{"compound": "Cu2InGaO4", "space_group": "C2/m", "method": "r2SCANh+D4", "calculated smallest direct gap [eV]": 1.847}
{"compound": "GaB3P4", "space_group": "P-43m", "method": "rSCAN", "calculated smallest direct gap [eV]": 0.654}
{"compound": "KTaO3", "space_group": "Pm-3m", "system": "+1.6% isotropic strain within the (111) plane", "method": "GW (G0W0 from LDA)", "calculated smallest direct gap [eV]": 4.107, "observed": "unstrained KTaO3 (Pm-3m): smallest direct gap = 4.15 eV (295 K, spectroscopic ellipsometry)"}
{"compound": "TlGaTe2", "system": "2D slab, uniaxial ΔL/L0 = -0.75% along the in-plane direction orthogonal to a shortest lattice vector", "method": "HSE06@PBE", "calculated smallest direct gap [eV]": 1.289}
{"compound": "ordered WS0.5Se1.5", "space_group": "P3m1", "method": "MS2", "calculated smallest direct gap [eV]": 1.338}
{"compound": "ordered Ga0.5Sc0.5N", "space_group": "P3m1", "method": "GW (G0W0 from PBE)", "calculated smallest direct gap [eV]": 3.204}
{"compound": "B1 AgCl", "method": "rSCAN", "calculated smallest direct gap [eV]": 3.557, "observed": "smallest direct gap = 5.15 eV (single crystal, direct transition at zone centre)"}
{"compound": "ordered Sn0.5Si0.5O2", "space_group": "Pmmm", "system": "external pressure of 20 GPa", "method": "HSE06@PBE", "calculated smallest direct gap [eV]": 4.311}